Simulation summary

compound & symmetry & system & method & remark & result & lab value \\
\hline
PtCu3Al4 & P4/mmm & - & PBEsol & - & formation energy -0.38 eV/atom & - \\
AlN (aluminum nitride) & Fm-3m & - & PBEsol & - & mean electronic relative permittivity 5.155; long-wavelength refractive index (mean over directions) 2.270; birefringence (extraordinary less ordinary index) 0.000 & AlN (P63mc): electronic permittivity 4.6, refractive index 2.15 (at 413.3 nm) \\
TaNbO5 & P1 & - & PBE & doubtful & electron effective mass 2.31 m_e & - \\
LiHS & Pmc21 & - & MACE-MPA-0 (machine-learned potential) & - & volume 16.0 Å³/atom & volume 15.81 Å³/atom (diffraction) \\
Fe4Co5Ni & P4/mmm & +1.5% uniaxial strain along [100] & r2SCAN & - & density of states within about 0.2 eV of the Fermi level 0.512 states/eV per atom; spin polarisation near the Fermi level -46.40 %; largest spin moment on one atom 3.000 μB; energy relative to the unstrained cell 1.419 meV/atom; uniaxial stress, positive in tension 2.640 GPa & - \\
HfVO4 & Cm & - & PW91 & - & largest spin moment on one atom 0.975 μB & - \\
LiH & Fm-3m & - & r2SCAN & - & calculated band gap 3.58 eV & - \\
ScLuO3 & P3m1 & +0.8% biaxial strain in the (0001) plane & SevenNet-l3i5+D3(BJ) (machine-learned potential) & - & volume 11.8 Å³/atom & - \\
wurtzite gallium nitride & - & -2% biaxial strain in the (0001) plane & Stillinger-Weber (force field) & - & energy relative to the unstrained cell 11.98 meV/atom; mean in-plane stress, positive in tension -8.556 GPa & - \\
ZrSiTe (zirconium silicon telluride) & P4/nmm & - & optB88-vdW & - & density of states within about 0.2 eV of the Fermi level 0.242 states/eV per atom; shear modulus (Hill average) 38.76 GPa; Young's modulus (Hill average) 92.48 GPa; elastic constant C11 173.0 GPa; elastic constant C12 31.54 GPa; elastic constant C13 27.18 GPa & - \\
Al2Cu & I4/mmm & at 6 GPa & PBEsol & - & volume 13.6 Å³/atom & Al2Cu (I4/mcm) at ambient pressure: volume 14.96 Å³/atom (diffraction) \\
Sn3GeO8 & Immm & - & rigid-ion Morse (force field) & - & volume 11.3 Å³/atom & - \\
TiCuAl2 & Imm2 & +1.5% uniaxial strain along [010] & EAM (force field) & doubtful: it relaxed to a cell whose proportions differ from the given one's by over 8% & volume 16.1 Å³/atom & - \\
MoCo2B4 & Immm & -1.5% biaxial strain in the (010) plane & PBEsol & - & longest distance from B to its first shell of neighbours 2.044 Å; strain normal to the (010) plane 1.111 % & - \\
hcp Ru & P63/mmc & at 6 GPa & vdW-DF-cx & - & density of states within about 0.2 eV of the Fermi level 0.774 states/eV per atom; mean Fermi velocity 6.775 10⁵ m/s & - \\
ScTiN2 & Pmmn & - & PBE & - & volume 10.4 Å³/atom & - \\